DFT results

With HSE06@PBE, we obtain for a film, in (110) orientation, of strontium difluoride (SrF<sub>2</sub>) (thickness ~8 Å, Ca replacing the outermost Sr atoms) a calculated band gap of 7.65 eV.

With LDA, we obtain for monoclinic BeGa<sub>2</sub>O<sub>4</sub> (P2<sub>1</sub>/m) a calculated band gap of 2.83 eV.

With PBE, we obtain for the 2H-aluminium nitride(10-10) surface (10.8 Å slab) a calculated band gap of 2.62 eV. As measured, bulk AlN (wurtzite, P63mc) has a band gap of 6.2 eV (298 K).

Calculations on tetragonal AlBN<sub>2</sub> (P-4m2) with r²SCAN+D3(BJ) yield a calculated band gap of 3.63 eV.

With HSE06@PBE, we obtain for a (0001) slab of trigonal stannic oxide (SnO<sub>2</sub>) (P3<sub>1</sub>21) (8.5 Å slab) a calculated band gap of 3.31 eV. Measurements on SnO2 (P42/mnm) find a band gap of 3.7 eV (n-type).

With PBE0, we obtain for a nanosheet of orthorhombic Ti<sub>4</sub>N<sub>4</sub>Cl<sub>3</sub>Br (Fmm2) (1 layer thick) a calculated band gap of 2.33 eV.

With r2SCAN, we obtain for monoclinic ZrTiSi<sub>4</sub> (Pm) a calculated band gap of 0.00 eV.

With PBE, we obtain for a film, in (100) orientation, of Pd<sub>3</sub>In (thickness ≈ 8 Å, indexed as {110} in the underlying tetragonal cell, Tl substituted for the outermost In) a calculated band gap of 0.00 eV.

Calculations on the wurtzite carborundum(11-20) surface (film thickness: 6.2 Å, termination: H) with PBE0@PBE yield a calculated band gap of 5.11 eV. In experiments on bulk SiC (2H, P63mc), the band gap is 3.3 eV (indirect).

Calculations on Si3Ge (Imm2) with PBE yield a calculated band gap of 0.30 eV.

Calculations on a (010) film of NiSi2P3 (about 11 Å thick (on the ordered crystal's own axes)) with PBEsol yield a calculated band gap of 0.00 eV.

With revPBE+D3, we obtain for the rutile germanium oxide(1 1 0) surface (P4<sub>2</sub>/mnm) (12.5 Å slab) a calculated band gap of 1.37 eV. Measurements on bulk GeO2 (rutile, P42/mnm) find a band gap of 4.68 eV.

Calculations on a nanosheet of monoclinic Bi<sub>4</sub>AsTe<sub>4</sub>Cl (C2/m) (2-layer-thick film) with RPBE+D3 (remark: doubtful: the gap is so narrow that the bands may be crossed or inverted) yield a calculated band gap of 0.08 eV.

With PBEsol, we obtain for the β-gallia(1 0 0) surface (C2/m) (17.9 Å slab) a calculated band gap of 2.20 eV. As measured, bulk Ga2O3 (β, C2/m) has an optical gap of 4.7 eV (single crystal, (100) face, UV transmission).

With PBEsol, we obtain for monoclinic Al<sub>5</sub>PSb<sub>2</sub>As<sub>2</sub> (Cm) a calculated band gap of 0.75 eV.

Calculations on the monoclinic GaAl<sub>3</sub>S<sub>6</sub>(0 1 0) surface (Cm) (5.4 Å slab) with HSE06@PBE yield a calculated band gap of 2.87 eV.

With r2SCAN, we obtain for tetragonal Ca<sub>2</sub>Au<sub>2</sub>Pb (P4/mbm) a calculated band gap of 0.00 eV.

With WC, we obtain for orthorhombic Ga<sub>3</sub>PAs<sub>2</sub> (Pmn2<sub>1</sub>) a calculated band gap of 0.81 eV.

With PBE+D3, we obtain for CuI (P3m1) a calculated band gap of 1.79 eV. As measured, CuI (F-43m) has a band gap of 3.0 eV (approximate).

Calculations on monoclinic Pd<sub>3</sub>Pt<sub>2</sub>NiSiGe<sub>2</sub> (Pm) with LDA yield a calculated band gap of 0.00 eV.

With LDA, we obtain for orthorhombic silicon dioxide (SiO<sub>2</sub>) (Pna2<sub>1</sub>) a calculated band gap of 5.49 eV. Experimentally, SiO2 (P3221) has an optical gap of 9.65 eV (low-loss EELS onset).

With HSE06@PBE, we obtain for the orthorhombic HfSnS<sub>4</sub>(1 1 0) surface (Imma) (10.2 Å slab) a calculated band gap of 1.98 eV.

With HSEsol, we obtain for cubic Ba<sub>3</sub>NP (Pm-3m) a calculated band gap of 0.68 eV.

Calculations on SrCu2O3 (Cmmm) with LDA yield a calculated band gap of 0.00 eV.